{"compound": "chalcopyrite silver aluminum telluride", "method": "DFT-PBEsol", "ΔE_f [eV atom⁻¹]": -0.29}
{"compound": "sodium iodide", "space_group": "Fm-3m", "method": "HSEsol", "remark": "of the electrons alone, at long wavelengths", "RI": 1.80, "Δn": 0.000, "lab value": "refractive index 1.85 (298 K, Tl-activated)"}
{"compound": "cubanite (CuFe2S3)", "space_group": "Pnma", "method": "rev-vdW-DF2", "average volume per atom [Å³/atom]": 17.6, "lab value": "volume 18.59 Å³/atom (diffraction)"}
{"compound": "spinel zinc chromite", "system": "r2SCAN+rVV10 optimized structure", "method": "DFT-HSE06", "remark": "on the structure from r²SCAN+rVV10", "electronic contribution to the dielectric constant": 4.36}
{"compound": "rock-salt rubidium fluoride", "space_group": "Fm-3m", "method": "revPBE", "zone-centre transverse optical phonon frequency [cm⁻¹]": 110, "lab value": "zone-centre TO phonon 163 cm⁻¹ (NaCl structure, 80 K, inelastic neutron scattering)"}
{"compound": "wurtzite copper hydride", "method": "B3LYP", "average volume per atom [Å³/atom]": 8.6, "lab value": "volume 8.36 Å³/atom (diffraction)"}
{"compound": "olivine-type cadmium orthogermanate", "method": "DFT-PBEsol", "average volume per atom [Å³/atom]": 13.7, "lab value": "volume 13.54 Å³/atom (diffraction)"}
{"compound": "downeyite (selenium dioxide)", "method": "revTPSS", "calculated E_g (direct) [eV]": 3.94}